{"compound": "tetragonal cadmium tin diarsenide (CdSnAs2)", "space_group": "P-4m2", "system": "(001) biaxial strain, ε = -1.2%", "method": "DFT-PBEsol", "volume [Å³ per atom]": 27.7}
{"compound": "rhombohedral CaCuF6", "space_group": "R-3", "system": "(0001) biaxial strain, ε = +0.8%", "method": "DFT-r2SCAN", "volume [Å³ per atom]": 13.0}
{"compound": "rock-salt germanium(II) selenide", "space_group": "Fm-3m", "method": "PET-MAD-S 1.6 (machine-learned potential)", "volume [Å³ per atom]": 22.4, "measured": "GeSe (Pnma): volume = 22.57 Å³/atom (diffraction)"}
{"compound": "rhombohedral B2GeMgO6", "space_group": "R-3", "method": "DFT (LDA)", "volume [Å³ per atom]": 8.5}
{"compound": "rhombohedral ordered AlP0.4As0.4Sb0.2", "space_group": "R3m", "method": "PET-MAD-S 1.6 (machine-learned potential)", "volume [Å³ per atom]": 23.1}
{"compound": "monoclinic Br2Pb2Te", "space_group": "C2/m", "method": "rVV10", "volume [Å³ per atom]": 35.6}
{"compound": "Y2Pt6B", "space_group": "Fm-3m", "method": "vdW-DF2", "volume [Å³ per atom]": 18.2}
{"compound": "Ca4MgZnO6", "space_group": "C2/m", "method": "DFT-PBEsol", "volume [Å³ per atom]": 12.1}
{"compound": "cubic O8SiSn6", "space_group": "F-43m", "method": "r2SCAN+rVV10", "volume [Å³ per atom]": 18.1, "measured": "O8SiSn6 (P63mc): volume = 18.77 Å³/atom (diffraction)"}
{"compound": "orthorhombic GaMn2Y2", "space_group": "Cmmm", "method": "DFT-r2SCAN", "volume [Å³ per atom]": 19.6}
{"compound": "orthorhombic Hf3ScTi2", "space_group": "Amm2", "method": "HSE03", "volume [Å³ per atom]": 21.1}
{"compound": "cubic AlSr", "space_group": "Pm-3m", "method": "DFT-PBEsol", "volume [Å³ per atom]": 29.3}
{"compound": "monoclinic potassium diiodoaurate(I) (KAuI2)", "space_group": "C2/m", "method": "B1WC", "volume [Å³ per atom]": 41.5}
{"compound": "tetragonal AgNi2V", "space_group": "P4/mmm", "method": "vdW-DF2", "volume [Å³ per atom]": 14.3}
{"compound": "Mg2HgZnTe4", "space_group": "Pmm2", "system": "+1.6% biaxial strain in the (100) plane", "method": "MACE-MPA-0 (machine-learned potential)", "volume [Å³ per atom]": 34.7}
{"compound": "tetragonal HfInPtRh", "space_group": "I-4m2", "method": "DFT-r2SCAN", "volume [Å³ per atom]": 17.0}
{"compound": "hexagonal molybdenum(IV) telluride (MoTe2)", "space_group": "P-6m2", "system": "(0001) biaxial strain, ε = +2%", "method": "r2SCAN+rVV10", "volume [Å³ per atom]": 29.3, "measured": "unstrained MoTe2 (P63/mmc): volume = 24.96 Å³/atom (diffraction)"}
{"compound": "rhombohedral C2NbTi2", "space_group": "R-3m", "method": "DFT-PBEsol", "volume [Å³ per atom]": 12.1}
{"compound": "rhombohedral diantimony tritelluride", "space_group": "R-3m", "system": "ε_[1-100] = +1.6%, uniaxial", "method": "HSE06+D3(BJ)", "volume [Å³ per atom]": 30.4, "measured": "unstrained Sb2Te3 (R-3m): volume = 31.97 Å³/atom (302 K, diffraction)"}
{"compound": "tetragonal Mg4O7Zn3", "space_group": "I4/mmm", "method": "PET-OMat-S (machine-learned potential)", "volume [Å³ per atom]": 9.9}
{"compound": "tetragonal O8ScV2Y", "space_group": "I-4", "system": "(001) biaxial strain, ε = -1.5%", "method": "DFT-r2SCAN", "volume [Å³ per atom]": 10.9}
{"compound": "orthorhombic Co2Cr", "space_group": "Immm", "method": "PET-OMat-S (machine-learned potential)", "volume [Å³ per atom]": 10.7}
{"compound": "trigonal Ga5InN5Sb", "space_group": "P3m1", "method": "r2SCAN+SOC", "volume [Å³ per atom]": 14.9}
{"compound": "TaW3", "space_group": "P2/m", "method": "MACE-MPA-0 (machine-learned potential)", "volume [Å³ per atom]": 16.5}